## hexagonal Lu2O3, (0001) facet, slab thickness = 11.4 Å
PBE+D3(BJ) results
remark: doubtful: it includes the strain energy of another functional's geometry
γ_surf: 1.03 J m-2

## CoNiSi4 (P4/mmm), (101) facet, slab thickness = 6.2 Å
LDA results
remark: doubtful
density of states within about 0.2 eV of the Fermi energy: 0.241 states/eV per atom

## MgZnTe2 (Pmn21), (100) facet, slab thickness = 8.9 Å
PBE results
ionization potential: 5.61 eV

## Cd2SSe (P-4m2), Mn substituting for Cd, 25% Mn
PBEsol results
lattice parameter a: 4.157 angstrom
cell parameter along the c axis: 5.858 angstrom
average distance from the dopant site to its 4 nearest neighbors: 2.432 angstrom
volume change per atom: -4.413 %

## Sn5SiGe6 (P3m1), antimony on the germanium site (Sb_Ge) (site 1 of 6), x_Sb = 5.56%
revTPSS results
calculated highest occupied to lowest unoccupied eigenvalue gap: 0.000 eV

## β-MoB2 (R-3m), (11-20) facet, slab thickness = 7.5 Å
PBEsol results
electron work function: 4.89 eV

## InGaSeTe (P3m1), nanosheet, 2L
PBE+D3(BJ) results
nearest-neighbor distance averaged over all atoms: 2.643 angstrom
out-of-plane distance between the outermost atoms: 13.69 angstrom
average interlayer spacing: 8.595 angstrom

## CoAg (R-3m), (11-20) facet, slab thickness = 9.5 Å
PBE results
net magnetization: 0.88 Bohr magnetons per atom

## Cd2ZnS2Se (Imm2), (010) facet, slab thickness = 18.2 Å
PBE+D3 results
EA: 4.32 eV

## Ba2OI2 (Ibam), neutral iodine vacancy (V_I), relative to the pure elements, supercell of 30 atoms
MACE-MPA-0 (machine-learned potential) results
formation enthalpy: 3.02 eV

## Ta2NbGe3Si3 (C2), (001) facet, slab thickness = 20.0 Å
PBEsol results
electron work function: 4.45 eV

## TiS2 (P-3m1), nanosheet, 2L
PBE+D3(BJ) results
nearest-neighbor distance averaged over all atoms: 2.413 angstrom
out-of-plane distance between the outermost atoms: 8.457 angstrom
average interlayer spacing: 5.584 angstrom

## NbSe2 (P63/mmc), nanosheet, 2L
LDA results
electron work function: 5.84 eV
lab value: NbSe2 (P63/mmc): work function = 5.9 eV

## TiN, neutral hydrogen interstitial defect (H_i), 32-site supercell
PBE results
maximum host-atom displacement: 0.185 angstrom

## InI (Cmcm), tellurium on the iodine site (Te_I), on 1 of 12 sublattice sites
LDA results
calculated largest energy gap near the Fermi level: 0.392 eV
calculated highest occupied to lowest unoccupied eigenvalue gap: 0.000 eV

## SnGe4Si7 (P1)
r²SCAN results
lattice parameter a: 3.958 angstrom
unit-cell parameter b: 6.880 angstrom
cell parameter along the c axis: 10.48 angstrom

## HfWN2 (P-6m2), (11-20) facet, slab thickness = 5.8 Å
r²SCAN results
γ_surf: 2.68 J m-2

## WGeSi (I4mm), (110) facet, slab thickness = 11.5 Å
r²SCAN results
remark: doubtful: it includes the strain energy of another functional's geometry
γ_surf: 2.14 J m-2

## CdHg2Zn2Te5 (Cm)
LDA results
shortest nearest-neighbor distance: 2.598 angstrom

## BaTi2As2O (P4/mmm)
LAK results
density of states within about 0.4 eV of the Fermi energy: 0.529 states/eV per atom

## YAlO3 (R-3c), (11-20) facet, slab thickness = 10.6 Å
HSE06@PBE results
calculated bandgap: 5.61 eV

## Ca2PbO4 (Pbam), (010) facet, slab thickness = 4.9 Å
PBEsol results
EA: 3.19 eV

## ReAg2Cl6 (R-3), neutral rhenium vacancy (V_Re), relative to the pure elements, supercell of 36 atoms
PBE results
remark: doubtful: it includes the strain energy of another functional's geometry
formation enthalpy: 1.88 eV

## YGe2SbTe5 (P3m1), neutral tellurium vacancy (V_Te) (next to 6 Ge), relative to the pure elements, supercell of 36 atoms
MACE-MPA-0 (machine-learned potential) results
remark: doubtful: it includes the strain energy of another functional's geometry
formation enthalpy: 2.18 eV